Calculated properties

According to r²SCAN, the (111) facet of orthorhombic Ba1 Li2 P2 Sr1 [No. 58] has a surface formation energy of 0.69 J/m^2.

According to r²SCAN, the (102) facet of tetragonal La1 O1 P1 Zn1 [No. 129] has a surface formation energy of 0.71 J/m^2.

According to r²SCAN, Pd29Tl7 [Pmm2] has a shear modulus μ of 39 GPa and a Young's modulus of 107 GPa.

At the r²SCAN level, AgTcO4 [I41/amd] shows a V/N of 15.4 Å³/atom. Measurements on AgTcO4 (I41/a) find a volume of 13.84 Å³/atom (100 K, diffraction).

According to HSE, rhombohedral Al1 B2 Ga1 O6 [No. 148] has a computed smallest direct band-gap energy E<sub>g</sub>,dir of 7.15 eV and a computed energy gap including spin-orbit interaction of 7.14 eV.

According to the filling of voids (a learned potential's choice of filling), Rb2V(PO4)2 [P-1] (element: Li) has a lithium uptake in atoms per formula unit of 1.

At the r²SCAN level, orthorhombic yttrium oxyborate [No. 36] shows a V/N of 12.2 Å³/atom.

At the r2SCAN+rVV10 level, monoclinic As1 Mo1 Na1 [No. 11] shows a bulk modulus B of 45 GPa.

At the r²SCAN level, Co2Ga3 [P-3m1] shows a bulk modulus B of 141 GPa.

At the HSE06 with spin-orbit coupling level, monoclinic Al1 Cu1 Te3 Zn1 [No. 8] shows a difference between the direct and fundamental band gaps (HSE06+SOC) of 0.02 eV and a HSE06 band gap reduction due to spin-orbit coupling of 0.16 eV.

According to r²SCAN, orthorhombic C1 Ti3 [No. 71] has a V/N of 14.6 Å³/atom.

According to r2SCAN+rVV10, trigonal Be1 Pt2 [No. 164] has a V/N of 13.0 Å³/atom.